When FeTaF6 in P42/mcm, tetragonal is calculated with PBE+U, the average volume per atom is 12.7 Å^3/atom.
When Rb2Pd3Te4 in Fddd, orthorhombic is calculated with DFT-PBEsol, the calculated E_g^dir is 0.536 eV.
We ran DFT (LDA) on 2H-carborundum in P63mc, hexagonal and found that its B_0 is 231 GPa. Measurements on SiC (phase not stated) find a bulk modulus of 230.2 GPa (Birch-Murnaghan fit to 68.4 GPa with K0' = 4, diamond anvil cell compression).
When zinc blende tin monocarbide (under 12 GPa) is calculated with PET-OMat-S (machine-learned potential), the average volume per atom is 15.1 Å^3/atom.
When PtReSe4 in P3m1, trigonal is calculated with rev-vdW-DF2, the E_f is -0.13 eV per atom.
When wurtzite cadmium monosulfide is calculated with DFT-PBEsol (remark: without LO-TO splitting), the highest-frequency Γ mode without LO–TO splitting is 298 cm^-1. In the lab, CdS (F-43m) shows a highest zone-centre phonon of 246 cm⁻¹ (film, 4.1 nm, 100 K, in situ resonant Raman).
When Sc2InGa3N6 in Pm is calculated with DFT-PBEsol, the m_e* is 0.22 m0.
We ran DFT-r2SCAN on Pt4S3Se3Te2 in Pm, monoclinic (+1.6% uniaxial deformation along [010]) and found that its calculated band gap is 0.00 eV.
When a 2D form of MoSeTe is calculated with HSE06@PBE (remark: doubtful), the ionization energy is 4.91 eV.
When ZnSnO3 in Cm is calculated with DFT-PBE, the average volume per atom is 13.2 Å^3/atom.
When CoPt2NiAl4 in I4mm, tetragonal is calculated with PET-OMat-S (machine-learned potential), the average volume per atom is 13.4 Å^3/atom.
When Sr3ZrTi2O9 in Cmmm, orthorhombic is calculated with MACE-MPA-0+D3(BJ) (machine-learned potential), the wavenumber of the lowest-lying optical phonon at the Brillouin zone centre (negative if imaginary) is -199.3 cm^-1.